Calculated properties

HSE06 run on CoMgAsCl (space group P3m1, no. 156) finished: calculated VBM–CBM gap = 0.00 eV
PBE0@PBE run on AlGaO₃ (space group Cm, no. 8), +1% (100) biaxial strain finished: calculated VBM–CBM gap = 5.63 eV [experiment: AlGaO3 (alloy, R-3c): band gap 6.45 eV (film, XPS energy-loss onset)]
PBE run on Al₄HfBa (space group F4̄3m, no. 216), biaxially strained by +2% in the (111) plane, cell otherwise fixed finished: calculated VBM–CBM gap = 0.00 eV
PBEsol run on AlGa₂N₃ (space group P3m1, no. 156), ordered P3m1 structure with 17% unlike-atom pairs finished: calculated VBM–CBM gap = 2.33 eV [experiment: AlGa2N3 (alloy, P63mc): band gap 4.09 eV (film, photoluminescence peak)]
PBE0@PBE run on BiSrO₂I (space group Cmcm, no. 63), biaxially strained by +1% in the (010) plane, cell otherwise fixed finished: calculated VBM–CBM gap = 4.51 eV
PBE0 run on TiZrHf₂Se₈ (space group I4̄, no. 82) (remark: doubtful: the step to a band edge, which was taken from another method's bands, may not hold here) finished: calculated VBM–CBM gap = 1.65 eV
rSCAN run on alpha-NaFeO2 (space group R-3m) (remark: not the ground state) finished: calculated VBM–CBM gap = 0.75 eV
r2SCAN+rVV10 run on TiHfCl₈ (space group P2, no. 3), ε_[001] = +3%, uniaxial finished: calculated VBM–CBM gap = 2.59 eV
HSE03 run on La3Ti2N3O4 (space group I-4m2) finished: calculated VBM–CBM gap = 2.05 eV
HSE06@PBE run on GeSi2N4 (space group P21/m), -1% biaxial strain in the (001) plane finished: calculated VBM–CBM gap = 5.08 eV
LAK run on 211 MAX phase vanadium aluminum carbide finished: calculated VBM–CBM gap = 0.00 eV [experiment: band gap 0 eV (MAX phase, a metal, no gap)]
PBEsol run on In6NP3Sb2 (space group P3m1) finished: calculated VBM–CBM gap = 0.00 eV